AlB2N2P (Imm2) by r2SCAN => average volume per atom 9 Å³/atom
AlIrLiNb (No. 111) by r2SCAN => unit cell dimension a 6.236 Å, unit-cell parameter c 6.072 Å, ρ 8.974 g cm⁻³, mean NN distance 2.616 Å, d_min(Al–first shell) 2.600 Å, longest Al bond length in the first coordination shell 3.118 Å
Pt4NiCu5 (C2/m) by BEEF-vdW => ΔEf -0.1 eV atom⁻¹
Cl2Fe2O4Sr3 (No. 139) by HSEsol (remark: doubtful: the run may have ended in a false, metastable or unconverged electronic or spin state) => electronic density of states near the Fermi level (within about 0.4 eV) 0.075 states/eV per atom, spin polarisation near the Fermi level -99.92 %
IrCu11 (P-62m) by PBEsol => average volume per atom 12 Å³/atom
B6NbW2 (No. 166) by LDA => electronic density of states near the Fermi level (within about 0.2 eV) 0.325 states/eV per atom
GeHfRu (No. 187) by r2SCAN => electronic density of states near the Fermi level (within about 0.2 eV) 0.601 states/eV per atom, average Fermi velocity 4.729 10⁵ m/s, shear modulus (VRH average) 52.93 GPa, E_VRH 145.1 GPa, C11 305.3 GPa, C12 237.6 GPa
Ge2O8SiTi (No. 65) by AM05 => effective mass of electrons 1.25 m_0
CrRuCo4Al2 (R-3m) by PBEsol+SOC => net magnetization 0.9 μ_B/atom
CS2 (No. 33), at a pressure of 1.5 GPa by HSE06+D3(BJ) => average volume per atom 22 Å³/atom
marcasite FeS2 (Pnnm) by rev-vdW-DF2 => average volume per atom 13 Å³/atom; vs experiment: volume 13.61 Å³/atom (diffraction)
In2GaSe2S (P3m1) by rev-vdW-DF2 => average volume per atom 27 Å³/atom